Calculated properties

At the revPBE level, GaAlWO6 (P-421m) shows a directionally averaged hole effective mass (harmonic mean) of 1.790 m_0.

At the PET-MAD-S 1.6+D3(BJ) (machine-learned potential) level, In4P3As (Pm) shows a ΘD (elastic) of 268.7 K.

At the r2SCAN level, an ultrathin sheet of ReMoSe4 shows a DOS near EF (about ±0.2 eV) of 0.409 states/eV per atom.

According to PBE, VNBr (Cmmm) has an E_form of -0.38 eV atom⁻¹.

Experiment gives Co (P63/mmc) a volume of 11.07 Å³/atom (diffraction). According to WC, hcp cobalt has an average volume per atom of 10.4 Å^3/atom.

At the PET-OMAD-S+D3(BJ) (machine-learned potential) level, KAgZrS3 (Cmcm) (remark: without LO-TO splitting) shows a top zone-centre optical mode of 330 cm-1.

In the lab, unstrained KF (NaCl type, Fm-3m) shows a refractive index of 1.361 (at 589 nm, 291 K). In the lab, unstrained KF (rocksalt, Fm-3m) shows an electronic permittivity of 1.84 (long-wavelength electronic). According to PBE, rock-salt potassium fluoride (+3.6% biaxial strain in (111), no Poisson relaxation) has a lowest Γ-point phonon frequency excluding acoustic modes (imaginary reported as negative) of 134.7 cm-1, a one-third of the trace of the high-frequency dielectric tensor of 1.912, a directionally averaged long-wavelength refractive index of 1.383 and a birefringence (ne − no) of -0.004.

According to LDA, CdSnO2 (P4mm) (P = 4.5 GPa) has an average volume per atom of 14.7 Å^3/atom.

At the MACE-MPA-0 (machine-learned potential) level, Zr5CN4 (C2/m) (+1% biaxial strain in the (001) plane) shows a total energy per atom referenced to zero strain of 3.845 meV atom⁻¹ and an avg. in-plane stress (+ = tension) of 4.910 GPa.

At the PBE level, W3MoS2Se6 (Pm) shows a calculated Eg (direct) of 1.258 eV.

According to MACE-MPA-0 (machine-learned potential), AgAl3 (C2/m) (starting from the C2/m structure) has an energy relative to the P-1 phase of 0.00 meV atom⁻¹.

At the PBE level, ScGa2AlO6 (R3) (-1% uniaxial deformation along [11-20]) shows a lattice parameter a of 5.098 Å, a c lattice constant of 13.61 Å, a mass per unit volume of 5.037 g cm⁻³, an average nearest-neighbour interatomic distance of 1.935 Å, a shortest O–X distance (X in the first shell) of 1.896 Å and a maximum distance from O to its first-shell neighbors of 2.213 Å.

According to LDA, CrSb (P63/mmc) (at 7.5 GPa) has a magnetization M of 1.10 μB per atom.

According to PBEsol, MgZnW2O8 (P2) (-1.2% uniaxial deformation along [001]) has an average volume per atom of 10.9 Å^3/atom.

As measured, BaSnO3 (cubic perovskite, Pm-3m) has a highest zone-centre phonon of 723 cm⁻¹ (single crystal, LO3 mode, flux-grown, far-IR spectroscopy). According to CHGNet 0.3.0 (machine-learned potential), cubic barium stannate (Pm-3m) (+1% uniaxial deformation along [111]) (remark: without LO-TO splitting) has a top zone-centre optical mode of 514 cm-1.

According to LDA, B2NP (P-6m2) has a calculated band gap Eg of 0.37 eV.

At the SCAN level, Al3BSb4 (R3m) shows a DOS near EF (about ±0.2 eV) of 0.024 states/eV per atom.

Experiment gives MnSnO3 (R-3) a volume of 12.02 Å³/atom (diffraction). At the PBEsol level, ilmenite-type manganese metastannate shows an average volume per atom of 11.9 Å^3/atom.

Experimentally, Cu2MgSnS4 (I-42m) at ambient pressure has a band gap of 1.6 eV. At the SCAN level, copper magnesium tin sulfide (P-3m1) (P = 4 GPa) shows a calculated band gap Eg of 0.00 eV.

According to PBE, Fe3Co2Al8 (I-43m) has a lattice parameter a of 8.792 Å.

At the PBEsol level, Al2Cu (P-3m1) (+1% uniaxial strain along [1-100]) (remark: without LO-TO splitting) shows a top zone-centre optical mode of 347 cm-1.

At the PET-OMat-S (machine-learned potential) level, Hg2Be3S2Se3 (R3m) shows a lowest Γ-point phonon frequency excluding acoustic modes (imaginary reported as negative) of 23.11 cm-1.

When TiO2 (anatase, I41/amd) is measured, the electron mass is 1 m_e (single crystal). According to GLLB-SC, baddeleyite-type titanium dioxide (P21/c) (remark: doubtful) has a CBM effective mass of 2.32 m_0.

According to PBEsol, Mg3CdF8 (Pmmm) has an E_form of -3.17 eV atom⁻¹.

According to HSE06@PBE, MgSnO2 (Imma) has a calculated band gap Eg of 2.27 eV.

As measured, Pt (Fm-3m) at ambient pressure has a band gap of 0 eV (a metal, no gap). According to rev-vdW-DF2, Pt (Fm-3m) (at 4 GPa) has a calculated band gap Eg of 0.00 eV.

According to EAM (force field), WMoAl4 (F222) (remark: doubtful: it relaxed to a cell whose proportions differ from the given one's by over 8%) has a lowest Γ-point phonon frequency excluding acoustic modes (imaginary reported as negative) of 66.43 cm-1.

According to MACE-MPA-0 (machine-learned potential), Ca2PbSnO6 (C2/m) has an average volume per atom of 13.8 Å^3/atom.

According to PBE+D3(BJ), In7AlAs8 (P-42m) has a calculated band gap Eg of 0.00 eV.

According to HSE06@PBE, Ga2Al3P3As2 (Imm2) has a calculated band gap Eg of 2.17 eV.

According to LDA, ScGaO3 (R3c) has a calculated band gap Eg of 4.01 eV.

According to LDA, CuAu-ordered GaAlN2 (P-4m2) (+1.5% uniaxial strain along [001]) has a total energy per atom referenced to zero strain of 1.268 meV atom⁻¹.